Computed values

| Formula | Space group | Case | Theory | Remark | Volume [Å³/atom] | measured |
|---|---|---|---|---|---|---|
| beta-B2O3 | Cmc21 | - | PBEsol+D3(BJ) | - | 7.4 | B2O3 (P3121): volume 9.05 Å³/atom (diffraction) |
| rhombohedral Ag₆Cu | R3̄, rhombohedral | - | DFT-HSE06 | - | 17.0 | - |
| TiWMn | I4mm | -1% biaxial strain in the (110) plane | DFT-PBEsol | - | 13.6 | - |
| Na2HgGeS4 | I-42m | - | DFT-HSE06 | - | 25.3 | - |
| orthorhombic Zr₃AlN | Cmcm, orthorhombic | ε_[001] = +1.5%, uniaxial | DFT-HSE06 | - | 17.5 | - |
| tetragonal Nb₃Cr₅C₄ | P4mm, tetragonal | (110)-layered antiferromagnetic order | DFT-PBEsol | - | 11.0 | - |
| triclinic C₁₂H₁₆NiO₂S₈ | P1̄, triclinic | P = 4 GPa | HSE06+D3(BJ) | - | 9.9 | C12H16NiO2S8 (P-1) at ambient pressure: volume 12.35 Å³/atom (150 K, diffraction) |
| La4Se3 | R-3m | - | SCAN+rVV10 | - | 31.1 | - |
| monoclinic Co₄Pt₅Ni | P2/m, monoclinic | - | EAM (force field) | - | 12.8 | - |
| tetragonal AgSc₄AlSe₈ | P4̄2m, tetragonal | ε_[100] = +1.2%, uniaxial | DFT-PBEsol | - | 27.6 | - |
| monoclinic PbGe₃Si₁₄C₂ | Pm, monoclinic | biaxially strained by -2% in the (100) plane | DFT-r2SCAN | - | 18.9 | - |
| cubic Mo₃Rh | Pm3̄n, cubic | - | DFT-r2SCAN | - | 15.3 | - |
| tetragonal Pd₂AgGe | P4/mmm, tetragonal | - | MACE-MPA-0 (machine-learned potential) | - | 15.9 | - |
| C22H14N2 | P21/c | at 3 GPa | rVV10 | - | 8.1 | C22H14N2 (P21/c) at ambient pressure: volume 9.59 Å³/atom (293 K, diffraction) |
| trigonal MgZn₃Se₂Te₂ | P3m1, trigonal | - | PET-OMat-S (machine-learned potential) | - | 27.7 | - |
| Fe3Mn | P2/m | - | BEEF-vdW | - | 11.4 | - |
| rhombohedral Cd₅SSeTe₃ | R3m, rhombohedral | biaxially strained by +3% in the (0001) plane | Stillinger-Weber (force field) | - | 31.9 | - |
| cubic VCo | Pm3̄m, cubic | ε_[111] = +1.5%, uniaxial | DFT (LDA) | - | 11.3 | - |
| tetragonal CuAgCrO₄ | I4̄, tetragonal | - | vdW-DF2 | - | 16.4 | - |
| trigonal Au₇Cu₂ | P3̄1m, trigonal | - | DFT-PBEsol | - | 15.9 | - |
| triclinic Ga₃AlP₂SbAs | P1, triclinic | - | DFT-PBEsol | - | 22.7 | - |
| tetragonal LiHg₂AlSe₄ | I4̄, tetragonal | - | DFT-r2SCAN | - | 26.2 | - |
| Pb4SSeTe2 | Fmmm | - | DFT-r2SCAN | - | 31.4 | - |
| In2AlNAs2 | P-3m1 | - | DFT-PBEsol | - | 17.7 | - |
| CoB | I41/amd | - | MACE-MPA-0 (machine-learned potential) | - | 7.9 | CoB (Pnma): volume 7.86 Å³/atom (diffraction) |
| TaRuCoGa | F-43m | +1% biaxial strain in the (111) plane | DFT (LDA) | - | 13.5 | - |
| hexagonal HfN | P6₃/mmc, hexagonal | ε_[0001] = -2.25%, uniaxial | DFT-PBEsol | - | 11.3 | unstrained HfN (Fm-3m): volume 11.53 Å³/atom (diffraction) |
| monoclinic ZrTiS₄ | P2/m, monoclinic | biaxially strained by +3% in the (100) plane | HSE06+D3 | - | 22.3 | - |
| tetragonal CuAuInAlTe₄ | I4̄, tetragonal | biaxially strained by +0.8% in the (110) plane | r²SCAN+rVV10+SOC | - | 29.9 | - |
| La2SiO5 | C2/c | -3% biaxial strain in the (001) plane | r²SCAN+SOC | - | 15.5 | - |
| monoclinic Cs₂Cu₂CrTe₄ | C2/m, monoclinic | - | DFT-PBEsol | - | 28.8 | - |
| hexagonal YSn₂ | P6/mmm, hexagonal | - | SevenNet-0 (machine-learned potential) | doubtful: it relaxed to a cell whose proportions differ from the given one's by over 8% | 26.1 | - |